Calculated properties

Ba2GeS5 (#8) / r2SCAN and r2SCAN+rVV10 / n for E ∥ (θ = 68° from z, φ = 0° from x) 2.193 / n for E ∥ (θ = 22° from z, φ = 180° from x) 2.238 / n (E ∥ b) 2.254
AgGeBO4 (#82), hole carriers / HSE06 + SOC / thermopower at 600 K for a doping level of 1e+18 cm⁻³ 828 μV K⁻¹ / thermopower at 600 K for a doping level of 1e+19 cm⁻³ 629 μV K⁻¹ / thermopower at 600 K for a doping level of 1e+20 cm⁻³ 431 μV K⁻¹ / thermopower at 600 K for a doping level of 1e+21 cm⁻³ 233 μV K⁻¹
Ni9O10 (P-1) / r2SCAN+U / Ni–O nearest-neighbor distance 1.88 angstrom
GeO2 (#33) / DFT (r2SCAN) / frequency of the strongest Raman-active phonon 424 cm⁻¹ / area percentage of the strongest Raman peak 74 / Raman efficiency dS/dΩ of the most intense line 250 ×10⁻⁹ per cm per sr / differential Raman cross section per unit volume summed over all lines 340 ×10⁻⁹ per cm per sr / mean optical dielectric constant 2.69; vs observed: GeO2 (P42/mnm): electronic permittivity 4.1 (in the basal plane)
CuInSiS4 (#82) / DFT (r2SCAN) / root mean square atomic displacement (Cu, ∥ c, 298 K) 0.126 angstrom / root-mean-square displacement of copper perpendicular to the c axis at 298 K 0.128 angstrom / root mean square atomic displacement (In, ∥ c, 298 K) 0.113 angstrom / root-mean-square displacement of indium perpendicular to the c axis at 298 K 0.100 angstrom / root mean square atomic displacement (Si, ∥ c, 298 K) 0.089 angstrom / root-mean-square displacement of silicon perpendicular to the c axis at 298 K 0.095 angstrom
Al2SbAs (I-42d) / r2SCAN+rVV10 / direction-averaged coefficient of linear thermal expansion (CLTE) at 300 K 4.5 ppm/K / mean coefficient of linear thermal expansion from 300 to 1000 K 5.2 ppm/K / coefficient of thermal expansion at 300 K in the full quasiharmonic approximation 4.6 ppm/K / thermodynamic Gruneisen parameter (300 K) 0.62 / thermal pressure coefficient at 300 K 0.89 MPa/K / relative volume increase due to zero-point motion 0.41 % of volume
CaAl2TiO6 (C2/c), electrons / HSE06 + SOC (remark: The electrons are so heavy that they may hop rather than move in bands, which the calculation assumes) / maximum PF/τ at 300 K 4.1 ×10¹⁰ W/(m K² s) / maximum PF/τ at 600 K 3.8 ×10¹⁰ W/(m K² s) / maximum PF/τ at 900 K 3.3 ×10¹⁰ W/(m K² s)
Mg3TeO6 (#148), absolute temperature 600 K / DFT (r2SCAN) / percentage ratio of third-order to harmonic forces under classical thermal sampling 18 / four-phonon percentage of the total scattering rate of heat-carrying phonons 10 / coherence contribution to lattice thermal conductivity in percent 20
fluorite-type YbH2 / DFT (r2SCAN) / Yb–H nearest-neighbor distance 2.26 angstrom
Gd2CuO4 (#64) / r2SCAN and HSE06 / band center of the strongest IR absorption 314 cm⁻¹ / intensity of the strongest infrared line 1165 km/mol / sum of IR intensities 5302 km/mol / highest infrared-active longitudinal optical mode frequency 637 cm⁻¹
Sr2TeF2 (#139), hole carriers / HSE06 + SOC / thermopower at 600 K for a doping level of 1e+18 cm⁻³ 738 μV K⁻¹ / thermopower at 600 K for a doping level of 1e+19 cm⁻³ 539 μV K⁻¹ / thermopower at 600 K for a doping level of 1e+20 cm⁻³ 341 μV K⁻¹ / thermopower at 600 K for a doping level of 1e+21 cm⁻³ 148 μV K⁻¹
Sr2Fe2OS2F2 (#139), absolute temperature 300 K / DFT (r2SCAN) / lattice thermal conductivity (κ_l) along [100] 3.4 W/mK / phonon thermal conductivity along b 3.4 W/mK / phonon thermal conductivity parallel to c 1.6 W/mK
Sr3Ta6Si4O26 (#189), electrons in the conduction band / r2SCAN + SOC / thermopower at 900 K for a doping level of 1e+18 cm⁻³ -717 μV K⁻¹ / thermopower at 900 K for a doping level of 1e+19 cm⁻³ -518 μV K⁻¹ / thermopower at 900 K for a doping level of 1e+20 cm⁻³ -320 μV K⁻¹ / thermopower at 900 K for a doping level of 1e+21 cm⁻³ -127 μV K⁻¹
HgBi2 (#164) / r2SCAN+rVV10 / mean Hg on-site force constant 31 N/m / mean Bi on-site force constant 68 N/m
MgGeF6 (#148), electrons in the conduction band / r2SCAN + SOC / thermopower at 900 K for a doping level of 1e+18 cm⁻³ -582 μV K⁻¹ / thermopower at 900 K for a doping level of 1e+19 cm⁻³ -385 μV K⁻¹ / thermopower at 900 K for a doping level of 1e+20 cm⁻³ -196 μV K⁻¹ / thermopower at 900 K for a doping level of 1e+21 cm⁻³ -61 μV K⁻¹
TiPt5Ga (#123) / PBEsol + SOC / plasma energy ħω_p along a 4.1 eV / c-axis plasma frequency 2.4 eV